Calculated properties

According to rSCAN, Zr2S2SeTe (space group P3m1) (remark: doubtful) has an electronic density of states near the Fermi level (within about 0.4 eV) of 0.159 states/eV per atom. At the optB88-vdW level, a free-standing 2D crystal of MoSTe (180°-twisted bilayer with S in the hollow position) (remark: doubtful) shows a vacuum work function of 3.65 eV. According to RPBE+D3, a free-standing 2D crystal of bismuth telluride Bi2Te3 has an ionization energy of 5.35 eV. According to GGA-PBEsol, InAlAsBi (space group Pmm2) has a mean atomic volume of 29.7 Å³ per atom. At the DFT-LDA level, Sn2Ge2SSeTe2 (space group Pm) (superlattice period 2 + 2) (remark: doubtful: it includes the strain energy of another functional's geometry) shows a heat of formation of -0.21 eV per atom. At the GGA-PBE level, the scandium thallium selenide ScTlSe2 (space group R-3m) shows a heat of formation of -1.26 eV per atom. According to GGA-PBE, SnGeSi4 (space group I-4m2) (superlattice period 1 + 1) has a CBM effective mass of 0.29 m₀. At the r²SCAN level, the zirconium tungsten carbide ZrWC (space group P3m1) shows a theoretical E_g of 0.00 eV. At the GGA-PBE level, the vanadium tantalum niobium oxide V2TaNbO8 (space group P-4m2) (superlattice period 1 + 1) (remark: doubtful: it includes the strain energy of another functional's geometry) shows a heat of formation of -2.54 eV per atom. According to PBE+D3(BJ), a sheet of PtSeTe (two layers, turned 180°, Te over Te) (remark: doubtful) has a vacuum work function of 4.94 eV. According to GGA-PBE, the scandium vanadium aluminum antimonide ScVAl2Sb2 (space group F222) has a mean atomic volume of 19.3 Å³ per atom. At the r²SCAN level, the hafnium zirconium titanium silicide HfZrTi2Si4 (space group P-1) (superlattice period 2 + 2) shows an electronic density of states near the Fermi level (within about 0.4 eV) of 0.329 states/eV per atom. According to GGA-PBE, the strontium germanide SrGe2 (space group P6/mmm) (remark: doubtful: it includes the strain energy of another functional's geometry) has a heat of formation of -0.45 eV per atom. At the GGA-PBE level, TiGeSi (space group F222) shows a heat of formation of -0.46 eV per atom. According to r²SCAN, PdAuSn4Bi4 (space group P2221) (2 + 2 superlattice) has an average bond length from Bi to its 4 closest atoms of 3.160 angstrom. According to r²SCAN, the indium gallium nitride InGaN2 (space group Cm) has a CBM effective mass of 0.08 m₀. In experiments on SrPt2 (Fd-3m), the band gap is 0 eV (C15, a metal, no gap). At the GGA-PBE level, C15 SrPt2 shows a theoretical E_g of 0.00 eV. At the r²SCAN level, a sheet of WTe2 shows a theoretical lowest direct band-gap energy E_dir of 1.218 eV. According to GGA-PBEsol, In2AlGaO6 (space group P-3m1) (2 + 2 superlattice) has a CBM effective mass of 0.26 m₀. At the HSE06@PBE level, a free-standing 2D crystal of gallium telluride GaTe shows a theoretical E_g of 2.14 eV. At the HSE03 level, a free-standing 2D crystal of WSeTe (bilayer, parallel stacking, Se above a hollow site) (remark: doubtful) shows a CBM depth below vacuum of 3.23 eV. At the DFT-LDA level, Sn2SeS (space group Pmc21) shows a CBM effective mass of 0.18 m₀. As measured, InAs0.50Sb0.50 (alloy, zinc blende, F-43m) has a band gap of 0.11 eV (film, 5 K, magneto-infrared transmission). According to GGA-PBE, In2SbAs (space group P3m1) (superlattice period 2 + 2) has a theoretical E_g of 0.00 eV. According to DFT-LDA, Mo2AsPO (space group P2/m) (1 + 1 superlattice) has a mean atomic volume of 16.5 Å³ per atom. At the r2SCAN+rVV10 level, a free-standing 2D crystal of Ge2Sb2S5 shows an ionization energy of 5.52 eV. According to MACE-MPA-0 (machine-learned potential), the strontium zirconium titanium oxide Sr2ZrTiO6 (space group Pmm2) has a mean atomic volume of 13.8 Å³ per atom. According to GGA-PBEsol, the scandium indium nitride ScInN2 (space group P3m1) (superlattice period 3 + 3) has a heat of formation of -0.90 eV per atom. At the PET-OMat-S (machine-learned potential) level, LiCuClBr (space group Pm) (superlattice period 2 + 2) shows a heat of formation of -1.13 eV per atom. According to PET-OMat-S (machine-learned potential), the copper selenide Cu3Se2 (space group P4mm) has an elastic modulus C44 of 11.96 GPa, a largest normal-mode wavenumber at the simulation cell's Brillouin-zone center of 228.7 cm-1, a VRH Poisson's ratio of 0.384, a longitudinal sound velocity v_l (polycrystalline) of 3.776 km s⁻¹, an isotropic aggregate V_S of 1.639 km s⁻¹ and an elastic Debye temperature θ_D of 214.3 K. According to GGA-PBEsol, LiGaSeS (space group P2/m) (1 + 1 superlattice) has a heat of formation of -0.85 eV per atom. At the RPBE level, YMnCo intermetallic (space group Imma) shows a net spin moment of 0.86 μ_B/atom. According to SCAN, SnPbSi2Ge4 (space group P3m1) (superlattice period 1 + 1) has a theoretical E_g of 0.00 eV.